Simulation summary

## SrNiO2 in Cmcm, spins ferromagnetic
PBE results
volume: 14.5 Å³ per atom
expt.: SrNiO2 (Cmcm): volume 14.34 Å³/atom (diffraction)